Computed values

Task: estimate the PBE result for cubic YTaReZn (F-43m).
Answer: density of states within about 0.2 eV of the Fermi energy 0.721 states/eV per atom and Fermi velocity averaged over the Fermi surface 3.308 10⁵ m/s

Q: What does PBEsol give for tetragonal WSO₆ (P4/mmm)?
A: The density of states within about 0.2 eV of the Fermi energy is 0.475 states/eV per atom.

Q: What does r2SCAN give for orthorhombic Fe₂PtPd (Pmmm) (at the lattice parameters of Fe₂PtNi)?
A: The density of states within about 0.2 eV of the Fermi energy is 0.520 states/eV per atom, the Fermi velocity averaged over the Fermi surface is 5.456 10⁵ m/s, the degree of spin polarisation around EF is -45.02 % and the largest single-site spin moment (m_max) is 3.023 Bohr magnetons.

Q: What does r2SCAN give for rhombohedral SrAg₂Ga (R-3m)?
A: The density of states within about 0.2 eV of the Fermi energy is 0.458 states/eV per atom and the Fermi velocity averaged over the Fermi surface is 7.297 10⁵ m/s.

Task: estimate the PBE result for PtNi3SiGe3 (Pm) (-1.6% biaxial strain in the (001) plane).
Answer: density of states within about 0.2 eV of the Fermi energy 0.340 states/eV per atom, strain energy Es 5.364 meV per atom and direction-averaged in-plane stress σip (positive for tension) -3.824 GPa

Q: What does LAK give for hexagonal WNbSe₂Te₂ (P-6m2)?
A: The density of states within about 0.2 eV of the Fermi energy is 0.653 states/eV per atom.

Q: What does PBEsol give for monoclinic ordered SrGa₁.₅Al₂.₅ (P2) (under 2 GPa pressure)?
A: The density of states within about 0.2 eV of the Fermi energy is 0.234 states/eV per atom.

Task: estimate the LDA result for D022 tantalum trialuminide (I4/mmm) (+2% strain along [001], no Poisson relaxation).
Answer: density of states within about 0.2 eV of the Fermi energy 0.157 states/eV per atom, Fermi velocity averaged over the Fermi surface 3.554 10⁵ m/s, strain energy Es 5.475 meV per atom and σ (uniaxial, tension positive) 5.670 GPa

Q: What does LDA+SOC give for orthorhombic TaIrSi₂ (Pmc2₁)?
A: The density of states within about 0.2 eV of the Fermi energy is 0.341 states/eV per atom.

Task: estimate the PBE result for A15 trivanadium silicide.
Answer: density of states within about 0.2 eV of the Fermi energy 1.491 states/eV per atom

Q: What does PBE give for cubic Cu₂AuBi (F-43m)?
A: The density of states within about 0.2 eV of the Fermi energy is 0.471 states/eV per atom and the Fermi velocity averaged over the Fermi surface is 7.466 10⁵ m/s.

Q: What does PBE+D3(BJ) give for rhombohedral dicalcium nitride (Ca₂N) (R-3m)?
A: The density of states within about 0.2 eV of the Fermi energy is 0.316 states/eV per atom and the Fermi velocity averaged over the Fermi surface is 4.387 10⁵ m/s.

Q: What does revPBE give for hexagonal CoZn (P-6m2) (under biaxial strain of +2.25% in the (0001) plane)?
A: The density of states within about 0.2 eV of the Fermi energy is 1.126 states/eV per atom, the Fermi velocity averaged over the Fermi surface is 2.626 10⁵ m/s, the degree of spin polarisation around EF is -69.97 %, the largest single-site spin moment (m_max) is 1.464 Bohr magnetons and the direction-averaged in-plane stress σip (positive for tension) is 6.397 GPa.

Q: What does r²SCAN+D4 give for rhombohedral MgAg (R-3m) (under biaxial strain of -3% in the (0001) plane)?
A: The density of states within about 0.2 eV of the Fermi energy is 0.300 states/eV per atom, the Fermi velocity averaged over the Fermi surface is 11.20 10⁵ m/s, the strain energy Es is 16.93 meV per atom and the direction-averaged in-plane stress σip (positive for tension) is -5.029 GPa.

Q: What does r2SCAN give for B2 CuZn?
A: The density of states within about 0.2 eV of the Fermi energy is 0.236 states/eV per atom.

Task: estimate the r2SCAN result for monoclinic CuCo₂BiO₄ (C2/m) (remark: doubtful).
Answer: density of states within about 0.2 eV of the Fermi energy 0.261 states/eV per atom

Q: What does LDA give for rhombohedral Fe₃Co₃Si₂ (R3m) (under biaxial strain of -4.5% in the (0001) plane) (remark: doubtful)?
A: The density of states within about 0.2 eV of the Fermi energy is 0.469 states/eV per atom and the degree of spin polarisation around EF is -11.18 %.

Q: What does r2SCAN give for B2 NbRu (Pm-3m) (on the lattice of HfRu)?
A: The density of states within about 0.2 eV of the Fermi energy is 1.557 states/eV per atom and the Fermi velocity averaged over the Fermi surface is 3.222 10⁵ m/s.

Q: What does PBE give for hexagonal PdPt₅ (P-6m2)?
A: The density of states within about 0.2 eV of the Fermi energy is 1.923 states/eV per atom.

Q: What does PBE give for cubic WAl₂ (Fm-3m) (remark: doubtful)?
A: The density of states within about 0.2 eV of the Fermi energy is 1.150 states/eV per atom.

Task: estimate the PBE result for trigonal PdCo (P-3m1).
Answer: density of states within about 0.2 eV of the Fermi energy 0.803 states/eV per atom, Fermi velocity averaged over the Fermi surface 3.912 10⁵ m/s, degree of spin polarisation around EF -55.93 % and largest single-site spin moment (m_max) 1.873 Bohr magnetons
As measured, Co0.5Pd0.5 (alloy, Fm-3m) has an ordered moment of 1.97 μB (for Co, magnetic diffuse neutron scattering).

Q: What does LAK give for trigonal Ag₇In₃ (P3m1)?
A: The density of states within about 0.2 eV of the Fermi energy is 0.327 states/eV per atom.

Task: estimate the r²SCAN+rVV10 result for tetragonal MoGeSi (I4mm) (under biaxial strain of -2.4% in the (110) plane) (remark: doubtful).
Answer: density of states within about 0.2 eV of the Fermi energy 0.074 states/eV per atom

Q: What does PBE+D3(BJ) give for TaSnS2Se2 (P3m1)?
A: The density of states within about 0.2 eV of the Fermi energy is 0.338 states/eV per atom.